DFT results

FeCrV2 [#225] was studied in BLYP, where its mean atomic volume equals 12.4 Å³/atom.
Within hybrid DFT (HSE06), Cd2UO5 [#15] (+1% (001) biaxial strain) is found to have a calculated lowest direct band-gap energy E_dir of 3.883 eV and a directional harmonic mean hole mass ⟨1/mh*⟩⁻¹ of 2.238 mₑ.
Ni2Ru2CoRh [#8] was studied in MS-PBEl, where its DOS near EF (about ±0.4 eV) equals 1.194 states/eV per atom, its near-EF spin polarization equals -3.47 % and its maximum local spin moment equals 1.744 Bohr magnetons.
Within PET-MAD-S 1.6 (machine-learned potential), VAl3O7 [#160] is found to have a polycrystalline shear modulus in the Voigt-Reuss-Hill approximation of 69.41 GPa, an isotropic Young's modulus in the Voigt–Reuss–Hill (VRH) scheme of 182.2 GPa, a stiffness matrix element C11 of 247.9 GPa, a stiffness matrix element C12 of 114.7 GPa, a stiffness matrix element C13 of 116.9 GPa and a stiffness matrix element C33 of 262.1 GPa.
Within DFT-LDA, Ni2PdPtMn2 [#123] is found to have a mean atomic volume of 12.4 Å³/atom.
Cu2AgNi3Sb2 [#160] was studied in r²SCAN+rVV10, where its DOS near EF (about ±0.2 eV) equals 0.506 states/eV per atom.
LaRuIrAsP [C2221] was studied in DFT (r2SCAN), where its DOS near EF (about ±0.4 eV) equals 0.464 states/eV per atom.
HfAu2SSe2 [#12] was studied in DFT (r2SCAN), where its density ρ equals 8.986 g cm⁻³, its mean distance to the closest neighbouring atom equals 2.501 angstrom, its a-axis length equals 19.05 angstrom, its unit cell dimension b equals 3.912 angstrom, its c-axis length equals 7.577 angstrom and its lattice angle β of the conventional cell equals 93.69 degrees.
Within DFT (r2SCAN), K3AsS4 (potassium tetrathioarsenate) [#121] is found to have a mean atomic volume of 35.4 Å³/atom.
Hf2Ti3Cr2N7 [#160] was studied in DFT (r2SCAN), where its a-axis length equals 3.061 angstrom, its c-axis length equals 51.45 angstrom, its density ρ equals 8.386 g cm⁻³ and its mean distance to the closest neighbouring atom equals 2.134 angstrom.
A sheet of ZnSnSe2 (under an in-plane biaxial strain of +2.4%) was studied in HSE06@PBE, where its calculated lowest direct band-gap energy E_dir equals 1.921 eV.
Within DFT-LDA, NiPd4 [#166] (spin-unpolarized) (remark: doubtful: it includes the strain energy of another functional's geometry) is found to have a ΔE relative to the ferromagnetic (FM) start of 37.22 meV per Ni atom.
Within DFT (r2SCAN), Ti4GaSn [P-6m2] (+1% biaxial strain in the (0001) plane) is found to have an a-axis length of 4.672 angstrom, a c-axis length of 5.529 angstrom, a density ρ of 6.036 g cm⁻³, a mean distance to the closest neighbouring atom of 2.707 angstrom, a smallest first-neighbour distance of tin of 2.697 angstrom and a maximum first-shell bond length around tin of 3.040 angstrom.
TaHfTiSe6 [#156] was studied in DFT (r2SCAN) (remark: doubtful: it includes the strain energy of another functional's geometry), where its formation energy from the elements equals -1.23 eV atom⁻¹.
Within SevenNet-0 (machine-learned potential), AgCu5Se [#123] (remark: without LO-TO splitting) is found to have a highest-frequency Γ mode without LO–TO splitting of 199 cm^-1.
Within r²SCAN+SOC, FeAl [Pm-3m] (+1.6% biaxial strain in the (111) plane) (remark: doubtful: the run may have ended in a false, metastable or unconverged electronic or spin state) is found to have a DOS near EF (about ±0.2 eV) of 1.072 states/eV per atom, a maximum local spin moment of 1.984 Bohr magnetons and a max. abs. orbital moment on a single atom of 0.066 Bohr magnetons. Experiment gives unstrained FeAl (Pm-3m) an ordered moment of 0 μB (for Fe).
Within PET-OMAD-S (machine-learned potential), ordered SnS0.4Te0.6 [#166] is found to have a lowest Γ-point phonon frequency excluding acoustic modes (imaginary reported as negative) of 22.04 cm^-1.
Within TM, Ga2In4P5As [#156] (+1.5% uniaxial deformation along [1-100]) is found to have a calculated lowest direct band-gap energy E_dir of 0.273 eV.
Within DFT (PBEsol), Cu8Ni2IrRu [#139] is found to have a mean atomic volume of 11.6 Å³/atom.
Within DFT-LDA, ScRuBi2O6 [#123] is found to have a calculated bandgap of 0.00 eV.
GaAl3P3As [R3m] was studied in DFT-LDA, where its B0 equals 85 GPa.
RhMo [#65] was studied in SOGGA, where its mean atomic volume equals 14.3 Å³/atom.
GaAl4N5 [I4/m] (-1.5% uniaxial strain along [100]) was studied in DD-r²SCANH, where its calculated lowest direct band-gap energy E_dir equals 6.021 eV.
Within hybrid DFT (HSE06), ordered Ge0.5Sn0.5Te0.25S0.25Se0.5 [#8] (0.5 GPa) is found to have a calculated bandgap of 0.73 eV.